Simulation summary

In experiments on Ir (fcc, Fm-3m) at ambient pressure, the resistivity is 4.7 μΩ cm (298 K). With DFT-PBEsol, we obtain for fcc Ir in Fm-3m (at 7.5 GPa) an intrinsic resistivity at 300 K of 3.9 μΩ cm.
Experiment gives Li2PdAl (F-43m) a = 6.033 Å (diffraction). With DFT-PBEsol, we obtain for cubic intermetallic Li2PdAl in #216 a unit cell dimension a of 6.034 angstrom, a ρ_calc of 4.453 g/cm3 and an avg. NN distance rNN of 2.613 angstrom.
Calculations on TiSb2 in I4/mcm (+1% biaxial strain in the (001) plane) with DFT-PBEsol yield a direction-averaged ωp of 1.636 eV, an in-plane Drude plasma frequency of 1.519 eV, an intraband plasma energy for polarisation parallel to the c axis of 1.847 eV, an orientation-averaged ρλ product of 66.61 10⁻¹⁶ Ω m², a ρλ perpendicular to the c-axis of 83.09 10⁻¹⁶ Ω m² and a ρλ along the c-axis of 47.70 10⁻¹⁶ Ω m².
With DFT (LDA), we obtain for chalcopyrite GaAgTe2 (remark: doubtful: the gap is so narrow that the bands may be inverted) a CBM effective mass of 0.03 m_e.